Q: What does GW (G0W0@PBE) give for cubic CsO4Cl (F-43m)?
A: The theoretical smallest direct gap is 8.538 eV.

Task: estimate the HSE03 result for In8SeSTe6 (Cmm2).
Answer: theoretical smallest direct gap 0.240 eV

Q: What does HSE03 give for InGa3PAs3 (Pmm2)?
A: The theoretical smallest direct gap is 0.846 eV.

Q: What does GLLB-SC give for InAlO$_3$ (R3) ((0001)-plane biaxial strain: +1.5%)?
A: The theoretical smallest direct gap is 4.553 eV.

Q: What does PBE0 give for AlB$_3$P$_4$ (P$\bar{4}$3m)?
A: The theoretical smallest direct gap is 2.326 eV.

Q: What does GLLB-SC give for InAl2N3 (P3m1) (-1.5% biaxial strain in the (0001) plane)?
A: The theoretical smallest direct gap is 2.235 eV.

Q: What does PBE0@PBE give for Mg$_4$Al$_6$O$_{12}$S (I$\bar{4}$3m)?
A: The theoretical smallest direct gap is 6.044 eV.

Task: estimate the RPBE result for Ti$_2$Sn$_3$S$_5$Se$_5$ (P3m1).
Answer: theoretical smallest direct gap 0.151 eV

Task: estimate the HSE06 result for rock-salt scandium nitride (Fm$\bar{3}$m) (+3% strain along [001], no Poisson relaxation) (remark: doubtful: the step to a band edge, which was taken from another method's bands, may not hold here).
Answer: theoretical smallest direct gap 2.028 eV
Experiment gives unstrained ScN (rock-salt, Fm-3m) a smallest direct gap of 2.1 eV.

Task: estimate the PBEsol0 result for Ta$_2$O$_5$ (tantalum pentoxide) (I4/mmm).
Answer: theoretical smallest direct gap 3.779 eV
In the lab, Ta2O5 (Amm2) shows a band gap of 4.0 eV (powder, diffuse reflectance).

Task: estimate the LDA result for AsSbSeTe2 (R3m).
Answer: theoretical smallest direct gap 0.258 eV

Q: What does PBE give for a 2D sheet of CdSnCl$_6$?
A: The theoretical smallest direct gap is 3.022 eV.